First-principles data

- Mg2 O6 Si1 Sn1 in R3, +1.2% uniaxial strain along [0001]: MACE-MPA-0+D3(BJ) (machine-learned potential) cell volume per atom 10.2 Å³/atom
- La1 Nb1 O6 Sr2 in Pmm2: MACE-MPA-0 (machine-learned potential) ΔEf -3.04 eV/atom
- magnesium metastannate in R3c: PET-OMat-S (machine-learned potential) cell volume per atom 11.6 Å³/atom
- rock-salt zirconium(III) nitride: optB88-vdW cell volume per atom 12.3 Å³/atom [experimental value: volume = 11.99 Å³/atom (diffraction)]
- zinc-blende SiGe in F4̄3m, -1% biaxial strain in the (001) plane: GFN1-xTB (tight binding) frequency of the lowest Γ-point optical mode (negative values denote imaginary frequencies) 338.1 cm-1
- Au2 Cu1 Sn3 in C2/m, -3.6% biaxial strain in the (100) plane, other dimensions held: BLYP DOS within ~0.4 eV of EF 0.388 states/eV per atom, strain energy 25.80 meV atom⁻¹, average in-plane normal stress (+ tensile, − compressive) -5.359 GPa
- Ag2CrOF4 in Cmc21: r2SCAN maximum local spin moment 2.420 μ_B
- In1 Ni3 in Cmmm, on the lattice of PdNi3: PW91 DOS within ~0.2 eV of EF 0.999 states/eV per atom, spin polarization ratio near the Fermi energy -35.46 %, maximum local spin moment 0.333 μ_B
- Ga6PAs5 in Cm, -0.75% biaxial strain in the (001) plane: PBE reciprocal of the direction-averaged inverse hole effective mass 0.074 m_e, strain energy 1.393 meV atom⁻¹, average in-plane normal stress (+ tensile, − compressive) -1.167 GPa
- InBN2 in R3: PBEsol mass per unit volume 5.206 g/cc, mean nearest-neighbor separation 1.629 Å, unit-cell parameter a 5.107 Å, c-axis length 19.52 Å, average distance from the In site to its first coordination shell 2.278 Å
- Cd3 Se1 Te2 in P3m1, -3.6% uniaxial strain along [0001]: LDA cell volume per atom 30.7 Å³/atom
- Bi1 O6 Sr2 Ta1 in Amm2, -1% biaxial strain in the (010) plane: SevenNet-0 (machine-learned potential) cell volume per atom 17.2 Å³/atom
- cobaltous chloride, two-dimensional crystal, +2.4% biaxial strain in its plane: HSE06 E_vac − E_CBM 4.06 eV
- In1 N2 Sc1 in P3̄m1: PBE Debye temperature from elastic constants 606.5 K
- O8 Ti3 V1 in Cm, -1.5% biaxial strain in the (001) plane, other dimensions held: PBE total magnetic moment per atom 0.08 Bohr magnetons per atom
- Ni4Hg3Sn3 in P2/m, -0.75% biaxial strain in the (001) plane: PET-OMat-S (machine-learned potential) cell volume per atom 18.2 Å³/atom